Computed values

trigonal Ba2CaTi3O9 (space group No. 164)
functional: DFT (r2SCAN)
formation energy from the elements: -3.39 eV atom⁻¹

hexagonal lithium peroxide, ε_biax = -1.5% in the (0001) plane
functional: PBE0@PBE
calculated lowest direct band-gap energy E_dir: 5.171 eV
expt.: unstrained LiO (P63/mmc): optical gap 3.0 eV (powder, 295 K, UV/Vis diffuse reflectance)

half-Heusler lithium zinc phosphide, ε_biax = +2% in the (001) plane
functional: DFT-PBEsol
harmonic average of the effective mass of holes over crystal directions: 0.206 m_0
energy relative to the unstrained structure: 5.325 meV/atom
mean biaxial stress (tension positive): 2.850 GPa

orthorhombic Ag2CuSn (space group No. 25)
functional: DFT (r2SCAN)
remark: doubtful: it includes the strain energy of another functional's geometry
formation energy from the elements: 0.08 eV atom⁻¹